PBEsol predicts that a neutral Al-on-Ga antisite defect in ordered Ga0.5Al0.5Sb (R3m) (28-atom simulation cell, with respect to the elemental phases) (remark: doubtful: it includes the strain energy of another functional's geometry) has a formation energy of -0.04 eV.
PBE predicts that the neutral vacancy in bcc Ta (32-atom simulation cell, with respect to the elemental phases) (remark: doubtful: it includes the strain energy of another functional's geometry) has a formation energy of 2.49 eV. When Ta (Im-3m) is measured, the vacancy formation energy is 2.9 eV (by positron annihilation).
PET-OMAD-S (machine-learned potential) predicts that a neutral Pb-on-Si antisite defect in PbSiGe2 (R3m) (28-atom simulation cell, with respect to the elemental phases) has a formation energy of 0.16 eV.
SevenNet-0 (machine-learned potential) gives a neutral B-on-Al antisite defect (site 3 of 3) in B2Al3P4As (R3m) (40-atom simulation cell, with respect to the elemental phases) a formation energy of 0.41 eV.
PBEsol predicts that a neutral Zr-site vacancy (4-fold site) in Zr3GeO8 (I-42m) (24-atom simulation cell, with respect to the elemental phases) has a formation energy of 16.79 eV.
PBEsol predicts that a neutral In-on-Cd antisite defect in spinel CdIn2O4 (28-atom simulation cell, with respect to the elemental phases) has a formation energy of -0.42 eV.
revPBE gives a neutral Cu-site vacancy in Be3Cu (C2/m) (24-atom cell, Cu-rich growth conditions) (remark: doubtful: it includes the strain energy of another functional's geometry) a formation energy of 0.95 eV.
r2SCAN gives a neutral O interstitial in ordered Sn0.5Ge0.5O (P4/nmm) (32-atom simulation cell, with respect to the elemental phases) (remark: doubtful: it includes the strain energy of another functional's geometry) a formation energy of -2.37 eV.
PBEsol gives a neutral Te vacancy (next to 3 Hg and 1 Mg) in MgCd2Hg3Te6 (P3m1) (36-atom cell, from the pure elements) a formation energy of 1.44 eV.
WC gives a neutral Sc-on-Al antisite defect in Sc2AlN3 (P21/m) (24-atom simulation cell, with respect to the elemental phases) (remark: doubtful: it includes the strain energy of another functional's geometry) a formation energy of -2.05 eV.
PET-OMAD-S (machine-learned potential) predicts that a neutral W-site vacancy (site 1 of 3) in ordered W0.75Mo0.25Te2 (Pmm2) (24-atom simulation cell, with respect to the elemental phases) (remark: doubtful: it includes the strain energy of another functional's geometry) has a formation energy of 2.20 eV.
MACE-MPA-0 (machine-learned potential) predicts that a neutral Al-on-Ti antisite in Ti2AlN (P63/mmc) (32-atom cell, from the pure elements) has a formation energy of 1.66 eV.
PBE gives a neutral Hf-site vacancy in ferroelectric orthorhombic HfO2 (24-atom cell, O-rich growth conditions) a formation energy of 5.49 eV.
r2SCAN gives a neutral Ge-site vacancy in W3Ge2Si4 (I4/mmm) (36-atom simulation cell, with respect to the elemental phases) (remark: doubtful: it includes the strain energy of another functional's geometry) a formation energy of 1.84 eV.
LDA predicts that a neutral Se vacancy (next to 1 Fe and 3 Ir) in FeCuIr4Se8 (F-43m) (28-atom cell, from the pure elements) (remark: not the ground state; doubtful: it includes the strain energy of another functional's geometry) has a formation energy of 4.31 eV.
PET-MAD-S 1.6 (machine-learned potential) predicts that a neutral Pt-site vacancy in orthorhombic PtSi (Pnma) (32-atom cell, Pt-rich growth conditions) has a formation energy of 2.00 eV.
PET-OMAD-S (machine-learned potential) predicts that a neutral Hf-site vacancy in HfReSi (P31m) (27-atom simulation cell, with respect to the elemental phases) has a formation energy of 4.65 eV.
PBE gives a neutral Hg-on-S antisite defect (site 1 of 6) in Cd2HgS3 (P3m1) (36-atom simulation cell, with respect to the elemental phases) (remark: doubtful: it includes the strain energy of another functional's geometry) a formation energy of 3.20 eV.
PBE+D3(BJ) gives a neutral Se-on-Te antisite (site 1 of 2) in InGa3TeSe3 (P1) (32-atom cell, from the pure elements) a formation energy of -0.50 eV.
MACE-MPA-0 (machine-learned potential) gives a neutral S vacancy (next to 3 Sn) in HfSn3S8 (R-3m) (24-atom cell, from the pure elements) a formation energy of 1.19 eV.
PBE+D3 gives a neutral O vacancy in rutile GeO2 (P42/mnm) (24-atom cell, O-rich) (remark: doubtful: it includes the strain energy of another functional's geometry) a formation energy of 4.45 eV.
SevenNet-0 (machine-learned potential) predicts that a neutral O-site vacancy (site 3 of 4) in BaSrTi2O6 (Cm) (30-atom simulation cell, with respect to the elemental phases) has a formation energy of 4.94 eV.
PBEsol gives a neutral C vacancy (site 2 of 2) in 4H-SiC (P63mc) (32-atom cell, Si-rich) a formation energy of 3.34 eV.
PBEsol predicts that a neutral In-on-Al antisite defect (site 1 of 2) in Al2InGaO6 (R3) (40-atom simulation cell, with respect to the elemental phases) has a formation energy of 4.71 eV.
LDA gives a neutral Se-on-S antisite defect (next to 3 Zr) in ZrPtS2Se2 (P3m1) (24-atom simulation cell, with respect to the elemental phases) (remark: doubtful: it includes the strain energy of another functional's geometry) a formation energy of 0.56 eV.
PBEsol gives a neutral Nb-site vacancy in a sheet of NbSSe (36-atom simulation cell, with respect to the elemental phases) a formation energy of 5.59 eV.
PBE predicts that a neutral W-site vacancy in ordered W0.5Mo0.5 (Cmmm) (32-atom cell, Mo-rich growth conditions) has a formation energy of 3.12 eV.
SevenNet-l3i5 (machine-learned potential) gives a neutral Co-on-Fe antisite defect in B2 CoFe (Pm-3m) (32-atom cell, Fe-rich growth conditions) a formation energy of 0.21 eV.
PET-MAD-S 1.6 (machine-learned potential) predicts that a neutral C-site vacancy (site 6 of 8) in TiMo2SiC4 (P3m1) (48-atom simulation cell, with respect to the elemental phases) has a formation energy of 0.97 eV.
PBE+D3(BJ) predicts that a neutral Al-on-Ga antisite defect in ordered Ga0.5Al0.5As (Pmc21) (32-atom simulation cell, with respect to the elemental phases) (remark: doubtful: it includes the strain energy of another functional's geometry) has a formation energy of -0.23 eV.
r2SCAN predicts that a neutral Mo-on-W antisite in W2MoC3 (P-6m2) (24-atom cell, from the pure elements) has a formation energy of 0.00 eV.
PBEsol gives a neutral Ge-on-C antisite defect in Si2CGe (P63mc) (32-atom simulation cell, with respect to the elemental phases) (remark: doubtful) a formation energy of 0.10 eV.